HoVO4 [I41/amd] by HSE06 (remark: 4f levels left out) -> theoretical bandgap 4.48 eV; vs lab value: band gap = 3.79 eV (optical absorption)
molybdenum disulfide (MoS2) [P63/mmc] by HSE06+D3 -> theoretical bandgap 1.23 eV
silicon tetrafluoride (SiF4) [I4/mmm] by optB86b-vdW -> theoretical bandgap 6.30 eV
LiMgScWN4 [Pc] by DD-r2SCANH with spin-orbit coupling -> theoretical bandgap 3.63 eV